Computed values

PET-OMat-S (machine-learned potential) predicts that BaAg2GaSn (space group Imm2) (remark: without LO-TO splitting) has a highest Γ-point phonon frequency of 160 1/cm.
rVV10 predicts that CdSn3O4 (space group Amm2) (+2% biaxial strain in the (001) plane) (remark: without LO-TO splitting) has a highest Γ-point phonon frequency of 445 1/cm.
PBEsol predicts that C15 Cr2Ta (remark: without LO-TO splitting) has a highest Γ-point phonon frequency of 424 1/cm.
In the lab, unstrained ZnTe (zinc blende, F-43m) shows a highest zone-centre phonon of 177 cm⁻¹ (single crystal, 300 K, off-resonance Raman). WC gives ZnTe (space group P6422) (-1.2% biaxial strain in the (11-20) plane) (remark: without LO-TO splitting) a highest Γ-point phonon frequency of 227 1/cm.
PBEsol gives NbBiBa2O6 (space group R-3, No. 148) (-2% biaxial strain in the (0001) plane) (remark: without LO-TO splitting) a highest Γ-point phonon frequency of 763 1/cm.
PBEsol predicts that Rh2CuAl4 (space group P4/mmm) (remark: without LO-TO splitting) has a highest Γ-point phonon frequency of 348 1/cm.
PBEsol gives Ga3Al2N4P (space group Cm) (-2% biaxial strain in the (010) plane) (remark: without LO-TO splitting) a highest Γ-point phonon frequency of 716 1/cm.
r2SCAN+rVV10 gives HfMoS3Te (space group P3m1) (remark: without LO-TO splitting) a highest Γ-point phonon frequency of 347 1/cm.
rVV10 gives AlGaBaSe4 (space group P4/nbm, No. 125) (-1.5% biaxial strain in the (001) plane) (remark: without LO-TO splitting) a highest Γ-point phonon frequency of 368 1/cm.
r2SCAN gives Co6N (space group P-31m, No. 162) (remark: without LO-TO splitting) a highest Γ-point phonon frequency of 599 1/cm.
MACE-MPA-0 (machine-learned potential) gives Ba2SbBr (space group P4/mmm) (on the lattice of Sr2SbBr) (remark: without LO-TO splitting) a highest Γ-point phonon frequency of 145 1/cm.
PBEsol predicts that TiCs2F4Cl2 (space group C2/m, No. 12) (-1.6% biaxial strain in the (001) plane) (remark: without LO-TO splitting) has a highest Γ-point phonon frequency of 586 1/cm.
r2SCAN predicts that ordered Hf0.5Ti0.5Au (space group P4mm, No. 99) (-1.5% biaxial strain in the (001) plane) (remark: without LO-TO splitting) has a highest Γ-point phonon frequency of 256 1/cm.
HSE06+D3(BJ) gives CH5NO2 (space group Pc, No. 7) (at 2 GPa) (remark: without LO-TO splitting) a highest Γ-point phonon frequency of 3310 1/cm.
optB88-vdW predicts that SnZrBa2N4 (space group I-4, No. 82) (remark: without LO-TO splitting) has a highest Γ-point phonon frequency of 707 1/cm.
PET-OMAD-S (machine-learned potential) predicts that Ag2HgGeS2Te2 (space group Fmm2) (on the lattice of Ag2HgSnS2Te2) (remark: without LO-TO splitting) has a highest Γ-point phonon frequency of 306 1/cm.